Simulation summary

3R-MoS2 (R3m) by PBE+D3(BJ) -> a-axis length 3.152 Å, lattice parameter c 17.96 Å, volumetric mass density 5.160 g/cm3, mean nearest-neighbour distance 2.399 Å, avg. interlayer spacing 5.987 Å [measured: a = 3.17, c = 18.38 Å (3-layer polytype), density = 5.0098 g/cm³ (3R, single crystal)]
MoSe2, P dopant on a Se site in a sheet, on 1 of 24 sublattice sites by PBEsol -> a-axis length 3.265 Å, thickness excluding van der Waals radii 3.395 Å, average distance from the dopant site to its 3 nearest neighbors 2.415 Å, change in the in-plane area per atom -0.238 %
Y2Zn17 (R-3m, no. 166), Ni dopant on a Zn site (14-fold site), 5.88% Ni substitution by r2SCAN -> a-axis length 8.803 Å, lattice parameter c 12.95 Å, average distance from the dopant site to its 14 nearest neighbors 2.772 Å, change in average atomic volume -1.424 %
Hf3Ge2 (P4/mbm, no. 127), As dopant on a Ge site, on 1 of 12 sublattice sites by PBEsol -> a-axis length 7.098 Å, lattice parameter c 3.652 Å, average distance from the dopant site to its 9 nearest neighbors 2.767 Å, change in average atomic volume -0.075 %
α-Ti (P63/mmc) by PBEsol -> a-axis length 2.897 Å, lattice parameter c 4.578 Å, volumetric mass density 4.779 g/cm3, mean nearest-neighbour distance 2.835 Å, shortest interatomic distance d_min 2.835 Å [measured: a = 2.95, c = 4.69 Å (hcp, 293 K, derived from rounded cell volume and c/a), density = 4.51 g/cm³ (α, hcp, 293 K)]
anatase-type SnO2 (I41/amd), F substituting for O, 1 in 20 by r2SCAN -> a-axis length 4.015 Å, lattice parameter c 10.38 Å, average distance from the dopant site to its 3 nearest neighbors 2.257 Å, change in average atomic volume 2.473 %
SnCdSeTe (R3m) by PBE -> a-axis length 4.323 Å, lattice parameter c 20.90 Å
CdHgBeTe3 (P3m1) by PBE -> a-axis length 4.467 Å, lattice parameter c 11.07 Å, volumetric mass density 6.117 g/cm3, mean nearest-neighbour distance 2.663 Å, shortest interatomic distance d_min 2.424 Å
Ge2BiSbTe5 (Cm, no. 8) by PBE -> a-axis length 13.74 Å, unit cell dimension b 6.156 Å, lattice parameter c 9.697 Å, volumetric mass density 6.257 g/cm3, mean nearest-neighbour distance 2.868 Å, conventional unit-cell parameter β 133.9 °
ScBiO2Te (I4mm, no. 107) by PBE -> a-axis length 3.866 Å, lattice parameter c 12.49 Å
chalcopyrite CdSnSb2, +0.75% biaxial strain in the (001) plane by PBEsol -> a-axis length 6.545 Å, lattice parameter c 12.77 Å
GaAl5N6 (Cm), O substituting for N (site 4 of 6), 8.33% O by PBE -> a-axis length 11.57 Å, unit cell dimension b 3.157 Å, lattice parameter c 7.478 Å, average distance from the dopant site to its 4 nearest neighbors 1.978 Å, change in average atomic volume 1.642 %
Zr2Co2BiSb (R3m, no. 160), Se dopant on a Bi site, on 1 of 4 sublattice sites by PBE -> a-axis length 4.325 Å, lattice parameter c 21.23 Å, average distance from the dopant site to its 4 nearest neighbors 2.595 Å, change in average atomic volume -1.888 %
YSc2AlN4 (C2, no. 5), Ge dopant on an Al site (site 2 of 2), 25% Ge substitution by PBEsol -> a-axis length 6.311 Å, unit cell dimension b 12.65 Å, lattice parameter c 5.537 Å, average distance from the dopant site to its 6 nearest neighbors 2.172 Å, change in average atomic volume 0.010 %
BeAlB (F-43m, no. 216) by PBEsol -> a-axis length 4.942 Å, volumetric mass density 2.576 g/cm3, mean nearest-neighbour distance 2.140 Å, shortest interatomic distance d_min 2.140 Å [measured: a = 4.93 Å (MgAgAs type)]
In2O3 (Pbcn, no. 60) by r2SCAN -> a-axis length 7.975 Å, unit cell dimension b 5.516 Å, lattice parameter c 5.611 Å, volumetric mass density 7.471 g/cm3, mean nearest-neighbour distance 2.142 Å, average distance from In to its 6 nearest neighbors 2.197 Å [measured: a = 7.929, b = 5.482, c = 5.59 Å (powder, on the paper's own axes); In2O3 (phase not stated): density = 7.179 g/cm³ (cubic)]